K3AgAl4O8 in P212121 by r2SCAN+rVV10 -> volume 14 Å³/atom
YFe3RhAs12 in P21/m by r²SCAN -> volume 17 Å³/atom
YRuIrSn in F-43m by GGA-PBEsol -> volume 18 Å³/atom
Al2B3 in R-3m by r²SCAN -> volume 9 Å³/atom
Ca2(O2)Cl2 in C2/m by r2SCAN+rVV10 -> volume 20 Å³/atom
PtIrTeSe3 in P2/m by r²SCAN -> volume 23 Å³/atom
AgGa3 in Pm-3m by r2SCAN+rVV10 -> volume 17 Å³/atom
Ga2Al3SI9 in P-1 by r²SCAN -> volume 40 Å³/atom
HfTe in R-3m by r2SCAN+rVV10 -> volume 27 Å³/atom
PbPtO2 in Imma by r²SCAN -> volume 15 Å³/atom
zinc blende cadmium(II) selenide in F-43m by r2SCAN+rVV10 -> volume 28 Å³/atom [observed: CdSe (P63mc): volume = 28.05 Å³/atom (diffraction)]
HfMoN in P4/nmm by r²SCAN -> volume 13 Å³/atom
InTa3Se6 in P-62m by GGA-PBEsol -> volume 25 Å³/atom
Sb5Te4 in P-3m1 by r2SCAN+D4 -> volume 32 Å³/atom
neodymium digermanate in Fd-3m by r²SCAN -> volume 12 Å³/atom
PtSi2P2 in C2/c by r²SCAN -> volume 17 Å³/atom
CuZnAuGeTe4 in I-4 by HSE06+D3 -> volume 27 Å³/atom
ScZrCoNiAs2 in R3m by r²SCAN -> volume 16 Å³/atom
Ba4La4AlTi7O21N3 in P1 by r²SCAN -> volume 12 Å³/atom
BNH in Cmcm by r2SCAN+rVV10 -> volume 9 Å³/atom
Zn2InAsSe2 in P3m1 by r2SCAN+rVV10 -> volume 24 Å³/atom
Y4SiSe3 in R-3m by GGA-PBEsol -> volume 23 Å³/atom
Ca5Y3Cu8O16 in P4/mmm by r²SCAN -> volume 12 Å³/atom
BaGa2Sb2 in Pnma by HSE06+D3 -> volume 30 Å³/atom